## ScAuGe (No. 186)
DFT (PBEsol) results
formation energy: -0.81 eV atom⁻¹

## Pt2SSe2Te (P3m1)
PW91 results
remark: doubtful: it includes the strain energy of another functional's geometry
formation energy: -0.32 eV atom⁻¹

## GaAl2NP2 (No. 119)
DFT (LDA) results
remark: doubtful: it includes the strain energy of another functional's geometry
formation energy: -0.67 eV atom⁻¹

## germanium disulfide (No. 137)
MACE-MPA-0 (machine-learned potential) results
remark: doubtful: it includes the strain energy of another functional's geometry
formation energy: -0.24 eV atom⁻¹
measured: GeS2 (P21/c): formation enthalpy = -125 kJ/mol (at 298 K, by fluorine bomb calorimetry)